DFT results

With HISS+SOC, we obtain for ordered GeS$_{0.2}$Se$_{0.2}$Te$_{0.6}$ [Cm, #8] a calculated minimum direct band gap of 1.239 eV.
Calculations on ordered Na$_{0.5}$Cs$_{0.5}$SrCl$_{3}$ [R3, #146] with LDA yield a calculated minimum direct band gap of 4.735 eV.
With r²SCANh, we obtain for ordered Mg$_{0.25}$Cd$_{0.25}$Zn$_{0.5}$Se [Amm2, #38] a calculated minimum direct band gap of 2.338 eV.
With HSE, we obtain for o-hafnium oxide [Pca2$_{1}$, #29] (-3% equibiaxial strain in (001)) a calculated minimum direct band gap of 6.042 eV. In experiments on unstrained HfO2 (monoclinic, P21/c), the smallest direct gap is 5.61 eV (powder, 300 K, diffuse reflectance).
With HSE, we obtain for rutile-type silica (uniaxial [100] strain of -3%) a calculated minimum direct band gap of 7.867 eV. When unstrained SiO2 (P42/mnm) is measured, the optical gap is 8.75 eV (single crystal, 290 K, optical absorption threshold).
Calculations on YScO4 [Cm] (at 9 GPa) with HSE yield a calculated minimum direct band gap of 5.762 eV.
With HSE, we obtain for CsTl2InBr4 [P2/m] a calculated minimum direct band gap of 2.900 eV.
Calculations on cinnabar (mercury sulfide) [P3$_{2}$21, #154] (uniaxial [0001] strain of +0.75%) with HSE06+D3(BJ) yield a calculated minimum direct band gap of 2.322 eV. Measurements on unstrained HgS (hexagonal, P3121) find a band gap of 2.0 eV (300 K).
With r²SCAN+D4, we obtain for chalcopyrite-type CuPN$_{2}$ (uniaxial [001] strain of -3.6%) a calculated minimum direct band gap of 2.342 eV.
With LDA, we obtain for AgNCO [Cmcm] (+1% biaxial strain in the (100) plane) (remark: doubtful: it relaxed to a cell whose proportions differ from the given one's by over 8%) a calculated minimum direct band gap of 1.798 eV.
With DD-RSH-CAM, we obtain for InNH$_{2}$ [P3m1, #156] a calculated minimum direct band gap of 3.938 eV.
Calculations on GeO2 [Cc] with DD-RSH-CAM yield a calculated minimum direct band gap of 8.542 eV. In the lab, GeO2 (rutile, P42/mnm) shows a band gap of 4.68 eV (10 K, optical absorption).